* FeAl6 [Cmcm], germanium substituting for aluminum (site 2 of 3), on 1 of 24 sublattice sites: DFT (r2SCAN) lattice parameter a 7.357 Å, cell parameter along the b axis 6.405 Å, c lattice constant 8.731 Å, mean dopant-site bond length (CN = 11) 2.748 Å, volumetric strain based on volume per atom 0.194 %
* Mg4Rh3Cu(100) surface [I4/mmm], slab thickness = 8.7 Å: SevenNet-0 (machine-learned potential) surface energy 1.36 J m⁻²
* Zr2BTe(11-20) surface [P6_3/mmc], slab thickness = 5.4 Å: DFT (r2SCAN) electronic density of states near the Fermi level (within about 0.2 eV) 0.514 states/eV per atom
* ordered Ta1.5Nb0.5CN [P3m1], neutral nitrogen vacancy defect (next to 4 Ta), 32-atom supercell: DFT (PBEsol) electronic density of states near the Fermi level (within about 0.4 eV) 0.504 states/eV per atom
* Pd6Sb2P [P-62m]: DFT (r2SCAN) atomic volume 16.6 Å³ per atom
* La2Pt4CuSi3 [C222], ruthenium substituting for platinum (site 1 of 3), on 1 of 12 sublattice sites: SevenNet-l3i5 (machine-learned potential) (remark: doubtful) substitutional energy 0.35 eV
* UPdSn [P6_3/mmc]: DFT (LDA) electronic density of states near the Fermi level (within about 0.4 eV) 1.657 states/eV per atom, electron spin polarization in an energy window around EF 44.94 %, largest on-site spin moment 2.026 μ_B; vs expt.: UPdSn (antiferromagnetic phase, P63mc): ordered moment = 2 μB (for U)
* FrRbMnF5 [Pmmm]: DFT (r2SCAN) largest on-site spin moment 3.411 μ_B
* orthorhombic ZnSiN2 [Pna2_1], tantalum substituting for zinc, on 1 of 8 sublattice sites: SCAN+rVV10 calculated energy gap between occupied and unoccupied states 0.040 eV
* Zr4CuC2N [R-3m], (11-20) surface, 8.2 Å film: DFT (LDA) electronic density of states near the Fermi level (within about 0.2 eV) 0.477 states/eV per atom
* Ga4Al2As5P [C222]: GFN1-xTB (tight binding) arithmetic mean of the Voigt and Reuss shear moduli 30.53 GPa, isotropic Young's modulus in the Voigt–Reuss–Hill (VRH) scheme 78.54 GPa, maximum phonon frequency at Γ (simulation cell) 344.6 cm-1, enthalpy of mixing ΔH_mix from the I-4m2 end members Ga2AlP3 and Ga2AlAs3 -12.29 meV per atom, Poisson's ratio (Hill) 0.286, hardness (Vickers, empirical estimate) 4.610 GPa
* YGa3Al2 [P-3m1], (11-20) surface, 4.5 Å film: hybrid DFT (HSE06) (remark: doubtful) work function φ 4.09 eV
* Ba2Pt6GaGe [R-3m], neutral Pt vacancy, 30-atom cell: HISS electronic density of states near the Fermi level (within about 0.4 eV) 0.289 states/eV per atom
* Pb5S3Se2 [Fmmm], As substituting for S (site 1 of 2), 1 in 9: hybrid DFT (HSE06) calculated energy gap between occupied and unoccupied states 0.000 eV
* TiVC2 [P63/mmc]: hybrid DFT (HSE06) (remark: doubtful: it includes the strain energy of another functional's geometry) formation enthalpy -0.74 eV atom⁻¹
* CdHg2S3(100) surface [Imm2], slab thickness = 8.3 Å: DFT (PBEsol) EA 4.72 eV